Computed values

At the SOGGA level, MgPt₂In (space group P4/mmm) shows a computed energy band gap of 0.0 eV. According to r2SCAN meta-GGA, Ga3P2Sb (space group I-4m2) (at 6 GPa) has a volume strain εV of -6.742 %. At the r2SCAN meta-GGA level, weberite-type Y₃TaO₇ (space group C222₁) shows an a of 7.506 Å, a unit cell dimension b of 10.49 Å, a lattice parameter c of 7.431 Å, a ρ of 6.353 g/cm3 and a mean NN distance of 2.092 Å. As measured, it has a = 7.424, b = 10.476, c = 7.452 Å (diffraction, on the paper's own axes). According to DFT (PBEsol), β-NaFeO2-type ZnGeN₂ (+2.25% biaxial strain parallel to (001)) has a strain energy of 13.46 meV/atom and a mean in-plane normal stress in the tension-positive convention of 8.152 GPa.